Computed values

B1 magnesium monoxide, at 1.5 GPa | HSE06@PBE | calculated lowest direct bandgap 6.567 eV [lab value: MgO (magnesia, Fm-3m) at ambient pressure: band gap 7.8 eV]
MgCdSe2 (space group R-3m) | GGA-PBEsol | calculated lowest direct bandgap 0.747 eV
cubic perovskite potassium metatantalate, +1% biaxial strain in the (001) plane | HSE06@PBE | calculated lowest direct bandgap 4.504 eV [lab value: unstrained KTaO3 (Pm-3m): smallest direct gap 4.35 eV (single crystal, spectroscopic ellipsometry)]
rhombohedral AlGaN2 (space group No. 160), +1.6% biaxial strain in the (0001) plane | rev-vdW-DF2 | calculated lowest direct bandgap 2.477 eV
tetragonal Al2GaN3 (space group No. 139), -1.5% biaxial strain in the (100) plane | LDA | calculated lowest direct bandgap 3.409 eV [lab value: Al2GaN3 (alloy, P63mc): band gap 4.87 eV (film, optical transmittance and reflectance)]
AlAs (space group F-43m), on the lattice of AlP | HSE06@PBE | calculated lowest direct bandgap 3.793 eV [lab value: unstrained AlAs (F-43m): smallest direct gap 3.02 eV (at room temperature)]
tetragonal CdKP (space group No. 129) | LDA | calculated lowest direct bandgap 0.599 eV
NbFeSb (space group F-43m) | GW (G0W0@PBE) | calculated lowest direct bandgap 0.851 eV
sphalerite (zinc monosulfide), +1.2% biaxial strain in the (001) plane | HSE06@PBE | calculated lowest direct bandgap 3.306 eV [lab value: unstrained ZnS (β, F-43m): band gap 3.6 eV (0 K)]
orthorhombic BN (boron nitride) (space group No. 42) | GW (G0W0@PBE) | calculated lowest direct bandgap 6.238 eV [lab value: BN (hexagonal (layered), P63/mmc): smallest direct gap 6.42 eV (film, 300 K, photocurrent excitation spectroscopy)]
tetragonal Al2InN4Y (space group No. 82) | PBE0@PBE | calculated lowest direct bandgap 4.054 eV
trigonal InN2Sc (space group No. 156) | HSE03 | calculated lowest direct bandgap 2.294 eV
cubic Li2NaSb (space group No. 225) | GGA-PBEsol | calculated lowest direct bandgap 1.732 eV
β-dimagnesium silicide, -0.5% biaxial strain in the (110) plane | HSE | calculated lowest direct bandgap 2.614 eV [lab value: unstrained Mg2Si (antifluorite, Fm-3m): smallest direct gap 2.27 eV (E0 transition at k = 0, tentative assignment, electroreflectance)]
rock-salt CaO (space group Fm-3m), at 4 GPa | PBE0@PBE | calculated lowest direct bandgap 6.745 eV [lab value: CaO (NaCl structure, Fm-3m) at ambient pressure: smallest direct gap 6.88 eV (2 K, at X)]
rhombohedral B6P (boron subphosphide) (space group No. 166), -1.2% biaxial strain in the (0001) plane | WC | calculated lowest direct bandgap 2.478 eV
zinc-blende gallium monophosphide (space group No. 216), at 0.5 GPa | HSE06@PBE | calculated lowest direct bandgap 2.838 eV [lab value: GaP (zincblende, F-43m) at ambient pressure: smallest direct gap 2.8 eV (0 K)]
zinc-blende mercury(II) telluride, at 6 GPa | PBEsol0 | calculated lowest direct bandgap 0.838 eV [lab value: HgTe (F-43m) at ambient pressure: band gap 0.0 eV (300 K)]
NaCl-type strontium monosulfide, +1.2% uniaxial strain along [111] | GW (G0W0@PBE) | calculated lowest direct bandgap 4.392 eV [lab value: unstrained SrS (NaCl type, Fm-3m): smallest direct gap 4.83 eV (single crystal, 2 K, direct gap at X point)]
3C-carborundum (space group No. 216), +1% biaxial strain in the (110) plane | GGA-PBE | calculated lowest direct bandgap 4.380 eV [lab value: unstrained SiC (cubic, F-43m): smallest direct gap 6.0 eV (300 K)]
defect chalcopyrite zinc aluminum selenide, on the lattice of CdAl2Se4 | HSE06@PBE | calculated lowest direct bandgap 2.857 eV [lab value: unstrained ZnAl2Se4 (I-4): band gap 3.52 eV (13 K, optical energy gap)]
fluorite-type SrCl2 (space group Fm-3m) | GGA-PBEsol | calculated lowest direct bandgap 5.340 eV [lab value: band gap 7.5 eV]
antifluorite dilithium telluride, +1.2% uniaxial strain along [111] | GW (G0W0@PBE) | calculated lowest direct bandgap 4.584 eV
rock-salt calcium monosulfide, -1% uniaxial strain along [001] | GW (G0W0@PBE) | calculated lowest direct bandgap 4.953 eV [lab value: unstrained CaS (Fm-3m): smallest direct gap 5.3 eV]
cubic LiH (lithium hydride) (space group No. 225) | GLLB-SC | calculated lowest direct bandgap 6.312 eV
rhombohedral ZrNCl (zirconium chloronitride) (space group No. 166), at 4.5 GPa | PBE+D3(BJ) | calculated lowest direct bandgap 2.187 eV [lab value: ZrNCl (R-3m) at ambient pressure: smallest direct gap 3.4 eV (at an unstated temperature, by optical absorption)]
half-Heusler titanium cobalt antimonide, +1.2% biaxial strain in the (001) plane | GGA-PBEsol | calculated lowest direct bandgap 1.729 eV
tetragonal Al2PSb (space group No. 115) | revTPSS | calculated lowest direct bandgap 0.644 eV
tetragonal Mg3STe2 (space group No. 119) | HSE06@PBE | calculated lowest direct bandgap 2.906 eV
beta-potassium bismuth disulfide | GW (G0W0@PBE) | calculated lowest direct bandgap 2.520 eV [lab value: KBiS2 (alloy, Fm-3m): band gap 1.23 eV (diffuse reflectance)]
zinc-blende indium monophosphide (space group No. 216), -1% uniaxial strain along [111] | HSE | calculated lowest direct bandgap 1.307 eV [lab value: unstrained InP (F-43m): band gap 1.34 eV (298 K)]
anti-La2O3-type Mg3Sb2 | HSE06@PBE | calculated lowest direct bandgap 1.744 eV